When NbSiAs [P4/nmm] is calculated with DFT-PBE, the DOS near E_F (about ±0.2 eV) is 0.209 states/eV per atom. We ran DFT-r2SCAN on Os₄Cd₃Si₃(100) [C2/m] (14.0-Å-thick slab) and found that its surface energy γ is 1.27 J/m^2. When Cd incorporated on the Ga sublattice (CdGa) (site 2 of 2) in InGa₂Al₃N₆ [P3m1] (1 in every 6 substituted) is calculated with SCAN (remark: doubtful: it includes the strain energy of another functional's geometry), the substitution energy E_sub is 3.75 eV. We ran DFT (LDA) on ScGaAl₂O₆ [R3] and found that its isotropic shear modulus μ (Hill approximation) is 110.8 GPa, its modulus of elasticity (Hill average) is 286.4 GPa, its C11 is 409.0 GPa, its C12 is 180.7 GPa, its C13 is 133.2 GPa and its C33 is 364.7 GPa. We ran DFT-PBE on Ta₃CN₂(010) [Ama2] (9.0-Å-thick slab) and found that its DOS near E_F (about ±0.2 eV) is 0.477 states/eV per atom. When As incorporated on the Ge sublattice (AsGe) in GeSi₄C [P3m1] (1 in every 4 substituted) is calculated with PET-OMAD-S (machine-learned potential), the substitution energy E_sub is 0.28 eV. When rocksalt ScSe(001) (10.8-Å-thick slab) is calculated with DFT-PBE (remark: doubtful: it includes the strain energy of another functional's geometry), the surface energy γ is 0.21 J/m^2. We ran PBE+D4 on Zn₃SSe₂(11-20) [P3m1] (8.0-Å-thick slab) and found that its calculated smallest direct gap is 2.017 eV. When a neutral F interstitial (Fᵢ) in Ge₂BiSbTe₅ [Cm] (36-atom supercell) is calculated with DFT-r2SCAN, the M_tot per cell is 1 μB and the largest on-site spin moment is 0.136 μB. We ran GFN1-xTB (tight binding) on ordered In₀.₅Ga₀.₅P [Cm] and found that its cell volume per atom is 24.1 Å^3/atom. When Ru at a substitutional site (RuCo) in beta-Co (1 in every 27 substituted) is calculated with DFT-PBEsol, the DOS near E_F (about ±0.4 eV) is 1.244 states/eV per atom, the spin polarization near the Fermi level is -48.11 % and the largest on-site spin moment is 1.685 μB. When Cd₂HfSiO₆ [Cm] is calculated with MACE-MPA-0 (machine-learned potential) (remark: doubtful: the cell and its end members may not have kept one structure), the mixing enthalpy with respect to Cm CdHfO₃ and Cm CdSiO₃ is 54.08 meV/atom. We ran SCAN on TaWC [P3m1] and found that its DOS near E_F (about ±0.4 eV) is 0.336 states/eV per atom. We ran PBE0@PBE on a 2D sheet of ordered Sn₀.₅Ge₀.₅Se [P2₁/m] (2L) and found that its E_vac − E_VBM is 5.28 eV. We ran DFT-PBE on Sc₂BiO₄Br(101) [P4/mmm] (10.8-Å-thick slab) and found that its E_vac − E_CBM is 2.80 eV. When Bi substituting for W (next to 6 S) in W2S3Se [P3m1] (1 in 8) is calculated with DFT-HSE06, the calculated largest gap near E_F is 0.313 eV and the calculated occupied-unoccupied gap is 0.000 eV. When MoSeTe [P-6m2] is calculated with r2SCAN+D3(BJ), the cell parameter a is 3.414 Å and the c-axis length is 13.57 Å. When a (001) film of Ba2IrO4 (about 13 Å thick (on the ordered crystal's own axes), with Pb for the outermost Ba) is calculated with DFT (LDA), the work function Φ is 4.25 eV. When a 2D sheet of ordered Na₀.₅Li₀.₅NbBr₆ [Pc] (1-layer slab) is calculated with PBE+D3(BJ), the E_vac − E_VBM is 6.69 eV. We ran DFT-PBEsol on the (001) surface of Ti2WSi6 [C222] (12.9 Å film) and found that its DOS near E_F (about ±0.2 eV) is 0.612 states/eV per atom. We ran DFT-PBEsol on Ti₄Al₂BC [P-3m1] and found that its cell parameter a is 3.075 Å and its c-axis length is 13.81 Å. We ran DFT-PBEsol on diamond cubic Sn(110) (4.6 Å film with H-terminated surfaces) and found that its calculated smallest direct gap is 1.609 eV. As measured, bulk Sn (Fd-3m) has a band gap of 0 eV (at an unstated temperature). When HfS₃ [P2₁/m] (at a (001) biaxial strain of +1.5%) is calculated with DFT-HSE06, the calculated largest gap near E_F is 2.018 eV and the calculated occupied-unoccupied gap is 2.018 eV. As measured, unstrained HfS3 (ZrSe3 type, P21/m) has an optical gap of 1.95 eV (diffuse reflectance spectroscopy). We ran PBEsol+D3(BJ) on a 2D sheet of ordered GaSe₀.₅S₀.₅ [R3m] (2L) (remark: doubtful) and found that its E_vac − E_VBM is 5.48 eV. We ran DFT-PBEsol on ordered Sc₀.₅In₀.₅N [P3m1] and found that its K_0 is 140 GPa. We ran DFT-r2SCAN on Ga incorporated on the Zn sublattice (GaZn) in kesterite Cu₂ZnSiSe₄ (1 in every 4 substituted) and found that its cell parameter a is 5.569 Å, its c-axis length is 11.06 Å, its avg. dopant–NN distance (4 neighbors) is 2.558 Å and its ΔV/V (per-atom volumes) is 1.416 %. We ran DFT-r2SCAN on NbIrSi(001) [Pnma] (14.5-Å-thick slab) and found that its DOS near E_F (about ±0.2 eV) is 0.572 states/eV per atom. When ordered Cd₀.₅Hg₀.₅S₀.₅Te₀.₅(11-20) [P3m1] (8.7-Å-thick slab) is calculated with DFT-PBEsol, the E_vac − E_CBM is 4.15 eV. We ran r2SCAN+SOC on W₃Ge₂Si₄(100) [C2/m] (17.9-Å-thick slab) and found that its work function Φ is 4.72 eV. When a neutral H interstitial in WC-type NbN [P-6m2] (under -0.8% of biaxial strain in the (0001) plane, 36-atom cell, N-rich) is calculated with DFT-PBEsol (remark: doubtful: it includes the strain energy of another functional's geometry), the formation enthalpy is 0.78 eV. We ran DFT-PBEsol on HfGeSi₄N₈ [I-4] and found that its effective mass of electrons is 0.51 m0. When Bi incorporated on the Ge sublattice (BiGe) in wurtzite Si₀.₅Ge₀.₅ [P6₃mc] (1 in every 18 substituted) is calculated with DFT-r2SCAN, the substitution energy E_sub is 1.85 eV.